DFT results

Mg3CdTe4 (space group P-43m) / HSE06 / theoretical band gap 2.8 eV [lab value: Mg3CdTe4 (alloy, F-43m): band gap 2.8 eV (film)]
AlLuTeS2 (space group P-3m1) / HSE06+D3 / theoretical band gap 2.6 eV
Sn2Ge3Si14 (space group C2221) / HSE06 / theoretical band gap 1.1 eV
RuCa2Cl6 (space group C2/m) / G0W0 with spin-orbit coupling / theoretical band gap 3.9 eV
CeMoO4Cl (space group C2/m) / r2SCAN / theoretical band gap 0.6 eV
LiAlSiO4 (space group I-4) / DD-r2SCANH / theoretical band gap 9.8 eV
In2AuPdRh (space group P2/m) / HSE06 / theoretical band gap 0.0 eV
Zn2Co (space group P-3m1) / r2SCAN / theoretical band gap 0.0 eV
PtBeBr6 (space group C222_1) / HSE06 / theoretical band gap 2.4 eV
ordered BSe0.5S0.5 (space group P2_1/m) / HSE06 / theoretical band gap 3.4 eV
Sn7Ga16SiO40 (space group Pmm2) / r2SCANh / theoretical band gap 3.7 eV
V3ReC3 (space group I-43m) / r2SCAN / theoretical band gap 0.0 eV